Simulation summary

compound & symmetry & system & theory & remark & result & lab value \\
\hline
ordered Ga$_{0.2}$Al$_{0.8}$P & Imm2 & uniaxial strain ε = +0.5% along [010] & LAK & doubtful & electron effective mass 0.36 electron masses & - \\
Hf4Co7Ge6 & Im-3m & - & DFT-PBEsol & - & lattice constant a 7.747 Å; density 11.16 g/cm³; mean distance to the nearest neighbour 2.481 Å; shortest distance from Co to its first shell of neighbours 2.397 Å; longest distance from Co to its first shell of neighbours 2.461 Å & - \\
AgYS$_{2}$O$_{8}$ & Amm2 & - & DFT (LDA) & doubtful & electron effective mass 0.51 electron masses & - \\
Mg$_{3}$GeO$_{4}$ & Cm & - & rev-vdW-DF2 & - & shortest distance from Mg to its first shell of neighbours 1.982 Å; longest distance from Mg to its first shell of neighbours 2.228 Å & - \\
Mo$_{3}$Hf$_{3}$C$_{4}$Si$_{2}$ & P$\bar{3}$m1 & - & revPBE & - & density of states within about 0.4 eV of the Fermi level 0.460 states/eV per atom & - \\
NiIrGeSi & Pmn2$_{1}$ & - & PET-OMat-S (machine-learned potential) & - & bulk modulus 165 GPa & - \\
wurtzite Si$_{0.5}$Ge$_{0.5}$ & P6$_{3}$mc & uniaxial strain ε = -3.6% along [0001] & DFT (LDA) & doubtful; without LO-TO splitting & highest zone-center phonon 431 cm⁻¹ & Si0.5Ge0.5 (diamond-type random alloy, Fd-3m): highest zone-centre phonon = 490 cm⁻¹ (film, 300 K, Raman scattering) \\
AlInO$_{3}$ & R3c & - & PBE+D3 & - & volume 10.4 Å³ per atom & - \\
In7Te10 & R32 & - & DFT-PBE & - & formation energy -0.32 eV per atom & - \\
ordered Ge$_{0.25}$Sn$_{0.5}$Si$_{0.25}$O$_{2}$ & Cmm2 & - & DFT-PBEsol & - & electron effective mass 0.23 electron masses & - \\
IrMn$_{3}$ & P6$_{3}$/mmc & - & DFT-PBE & without LO-TO splitting & highest zone-center phonon 291 cm⁻¹ & - \\
SrCaCd4P4 & C2/m & - & BLYP & - & hole mass (harmonic mean over directions) 0.174 m_e & - \\
FeCaOS & Cmc2$_{1}$ & (001)-plane biaxial strain: -1.5% & vdW-DF-cx & - & largest spin moment on one atom 2.942 μB & - \\
ordered Na$_{0.5}$Li$_{0.5}$BiO$_{3}$ & R32 & - & PW91 & - & theoretical band gap 0.61 eV & - \\
MoNbSe$_{4}$ & P$\bar{6}$m2 & (0001)-plane biaxial strain: +1.5% & r2SCAN+rVV10 & - & density of states within about 0.2 eV of the Fermi level 0.458 states/eV per atom & - \\
Sr2HfTiO6 & P4/mmm & -1.2% uniaxial strain along [001] & DFT-PBEsol & - & lattice constant a 5.654 Å; lattice constant c 3.970 Å; density 6.511 g/cm³; mean distance to the nearest neighbour 2.132 Å; shortest distance from O to its first shell of neighbours 1.946 Å; longest distance from O to its first shell of neighbours 2.051 Å & - \\
CuMo & R$\bar{3}$m & - & DFT-PBEsol & - & density of states within about 0.2 eV of the Fermi level 0.735 states/eV per atom; mean Fermi velocity 5.757 10⁵ m/s & - \\
Cd$_{2}$SbBr & R$\bar{3}$m & - & DFT-r2SCAN & - & density 6.271 g/cm³; mean distance to the nearest neighbour 2.982 Å; lattice constant a 4.346 Å; lattice constant c 20.71 Å; mean distance from the Cd site to its 6 nearest neighbours 3.052 Å & - \\
V$_{3}$Se$_{4}$ & C2/m & - & PW91 & - & density of states within about 0.2 eV of the Fermi level 0.485 states/eV per atom; spin polarisation near the Fermi level 14.17 %; largest spin moment on one atom 1.601 μB & - \\
β-Si$_{3}$N$_{4}$ & - & (11$\bar{2}$0)-plane biaxial strain: +3% & DFT-PBEsol & - & theoretical smallest direct gap 3.915 eV & unstrained Si3N4 (γ, spinel, Fd-3m): band gap = 5.05 eV (direct) \\
CoFe$_{3}$Sb$_{8}$O$_{16}$ & C222 & - & PBE+U & - & formation energy -1.69 eV per atom & - \\
PdScC$_{2}$ & P4/nmm & - & DFT-PBE & - & density 5.953 g/cm³; mean distance to the nearest neighbour 1.779 Å; lattice constant a 3.624 Å; lattice constant c 7.449 Å; mean distance from the Pd site to its 8 nearest neighbours 2.414 Å & - \\
SnPbSeTe & P3m1 & - & DFT (LDA) & doubtful & lattice constant a 4.059 Å & - \\
Cd$_{4}$GeS$_{3}$Te$_{2}$ & I4mm & at the lattice parameters of Cd$_{4}$SnS$_{3}$Te$_{2}$ & DFT (LDA) & - & density of states within about 0.2 eV of the Fermi level 0.148 states/eV per atom & - \\